Within r2SCAN+rVV10, NiCr2Se2S2 in C2/m, No. 12 is found to have a ΔEf of -0.79 eV/atom.
HgHfF6 in R-3 was studied in r2SCAN meta-GGA, where its D_calc equals 6.32 g/cm³, its energy relative to competing phases equals 44 meV atom⁻¹ and its cohesive energy per atom equals 4.62 eV/atom.
Within r2SCAN meta-GGA, YNiAl4 in Cmcm, No. 63 is found to have a magnetization M of 0.00 μB/atom.
Na3AuN4 in P-3m1, No. 164 was studied in r2SCAN meta-GGA (remark: the magnetic order is undecided), where its maximum local magnetic moment equals 0.05 Bohr magnetons, its saturation magnetization equals 0.07 T, its absolute DOS spin polarization at EF equals 20 % and its energy of the lowest non-ferromagnetic order relative to the ferromagnetic state equals 0.0 meV per magnetic atom.
RbBe2F5 in C2 was studied in r2SCAN meta-GGA, where its D_calc equals 2.75 g/cm³.
LiScAl6 in Fm-3m, No. 225 was studied in r2SCAN meta-GGA, where its average volume per atom equals 16.7 Å³/atom.
Within r2SCAN, averaged at 300 K, Rb2InCrBr6 in P-1, No. 2 is found to have an average hole effective mass of 0.59 m₀.
Within PBEsol, harmonic, CsYZnTe3 in Cmcm, No. 63 (element: Cs) is found to have a minimum PBEsol ω_opt at Γ (< 0 if imaginary) of 25 cm⁻¹, a highest Γ-point phonon frequency without LO-TO splitting (PBEsol) of 195 cm⁻¹, a lowest phonon frequency at cell-doubling q-points (PBEsol, negative if imaginary) of 11 cm⁻¹, a GGA-PBEsol frequency of the leading phonon instability (negative, 0 if absent) of 0 cm⁻¹, a highest phonon frequency calculated with PBEsol of 202 cm⁻¹ and a ⟨ωph⟩ from PBEsol of 98 cm⁻¹.
EuHfZr2N4 in R3m, No. 160 was studied in r2SCAN meta-GGA, where its B0 equals 213 GPa.
Within r2SCAN meta-GGA, hexagonal antiperovskite Ba3BiN is found to have an ε∞ of 9.73.
Within r2SCAN meta-GGA, CaTa2S4 in Imm2, No. 44 is found to have a magnetization M of 0.00 μB/atom.
Within r2SCAN meta-GGA, NaCa3Cd4 in P4/mmm is found to have a magnetization M of 0.00 μB/atom.
AsBrCl4 in P-43m, No. 215 was studied in r2SCAN meta-GGA, where its main component Vzz of the chlorine EFG tensor equals 35.25 10²¹ V/m², its ηQ(Cl) equals 0.00, its chlorine-35 nuclear quadrupole resonance (NQR) frequency equals 34.82 MHz and its ³⁵Cl quadrupolar coupling constant CQ equals 69.63 MHz.
LaRuP in Pnma was studied in BEEF-vdW, where its average volume per atom equals 20.9 Å³/atom.
Mo2Sn9S4 in P-3m1, No. 164 was studied in r2SCAN+rVV10, where its ΔEf equals -0.25 eV/atom.
Within vdW-DF3-opt2, 1T-lithium titanium disulfide is found to have a D_calc of 3.19 g/cm³, an energy relative to competing phases of -36 meV atom⁻¹ and an electronic DOS g(EF) of 0.53 per eV per atom.
Within r2SCAN meta-GGA, WRh3 in P6_3/mmc, No. 194 is found to have a lowest principal value of ρe-ph at 300 K from the r2SCAN functional of 18.99 μΩ·cm, a resistivity anisotropy ρ_max/ρ_min (r2SCAN) of 1.22, a phonon-limited resistivity at 77 K from the Ziman formula (r2SCAN) of 2.75 μΩ·cm, a phonon-limited temperature coefficient of resistivity α (r2SCAN, 300 K) of 0.372 % per K, a Drude relaxation time at 300 K (r2SCAN) of 11.1 fs and an unscreened plasma frequency ωp from the r²SCAN functional of 4.53 eV.
AgIn2Se3I in P1, No. 1 was studied in r2SCAN+rVV10, averaged at 300 K, where its average hole effective mass equals 0.83 m₀.
Within r2SCAN+rVV10, scandium sesquichloride in C2/m, No. 12 is found to have a frequency of the lowest-lying optical mode of 99 cm⁻¹ and a frequency of the highest optical mode at the Γ point (LO–TO splitting included) of 332 cm⁻¹.
Within HSE06 hybrid DFT, monoclinic GeP in C2/m is found to have a calculated Eg (direct) of 1.34 eV. When GeP (C2/m) is measured, the band gap is 0.9 eV.
WAl12 in Im-3, No. 204 was studied in r2SCAN meta-GGA, where its ΔEf equals -0.07 eV/atom.
barium carbonate in R3m, No. 160 was studied in r2SCAN meta-GGA, where its maximum phonon frequency ω_max at the Gamma point (no NAC) equals 1412 cm⁻¹, its Raman shift of the strongest line from 120 to 400 cm⁻¹ equals 199 cm⁻¹, its differential Raman cross-section per unit volume of the most intense peak between 120 and 400 cm⁻¹ equals 81.3 10⁻⁹ per cm and steradian, its total Raman dS/dΩ (non-LO modes, 120–400 cm⁻¹) equals 111.0 10⁻⁹ per cm and steradian and its peak area of the strongest Raman mode in the 120–400 cm⁻¹ region normalized to the area of the entire spectrum equals 51 %. Measurements on BaCO3 (Pnma) find a highest zone-centre phonon of 1520 cm⁻¹ (unpolarised Raman).
Within r2SCAN+rVV10, LaTcN2 in P4/mmm, No. 123 is found to have a calculated VBM–CBM gap of 0.00 eV.
B2 RuAl in Pm-3m (wavelength: 800, thickness: 10) was studied in DFT (PBEsol), where its lowest plasma energy Ep over electric-field directions equals 7.87 eV, its power reflection coefficient at 800 nm equals 92 %, its −ε1/ε2 at 800 nm equals 5.62, its perceptual lightness L* equals 61, its a* equals 16 and its CIELAB b* equals -12.
NaLi2PdAu2 in P4/mmm, No. 123 was studied in phonons alone in r2SCAN, at 300 K, where its electron mean free path λ at 300 K (r2SCAN) equals 22.3 nm.
Zr2Te5 in Pmm2, No. 25 was studied in r2SCAN+D4, where its ΔEf equals -0.84 eV/atom.
Within Boltzmann equation in PET-MAD, on a structure that the potential relaxed and DFT didn't, ZrIrAs in F-43m, No. 216 (temperature: 300) is found to have a coherence fraction κC/κL at 300 K (MLIP, BTE) of 1 %, a four-phonon scattering fraction for heat-carrying phonons at 300 K (BTE, MLIP) of 2 % and a phonon mean free path at which the normalized cumulative κL reaches 0.5 (BTE with an MLFF, T = 300 K) of 50.9 nm.
LiAlSi2S6 in Fdd2 was studied in r2SCAN meta-GGA, where its ΔEf equals -0.98 eV/atom.
Within r2SCAN+D4, WSe4 in Cm, No. 8 is found to have a minimum VB1–VB2 splitting over states near the VBM of 0.12 eV, a lowest hole effective mass in any crystal direction of 1.07 m₀, a mh* along the heaviest direction of 16.57 m₀, an energy separation to the next band at the valence band maximum of 0.15 eV and an average in-plane hole effective mass of 1.11 m₀.
Within HSE06 hybrid DFT, KMg2Zn2P3 in R-3m, No. 166 is found to have a calculated Eg (direct) of 0.94 eV.
Ba2AuPF2 in P6_3/mmc, No. 194 was studied in r2SCAN meta-GGA, where its ΔEf equals -2.58 eV/atom.
Ti2ReGe2 in P4/mbm, No. 127 was studied in r2SCAN meta-GGA, where its average volume per atom equals 15.2 Å³/atom.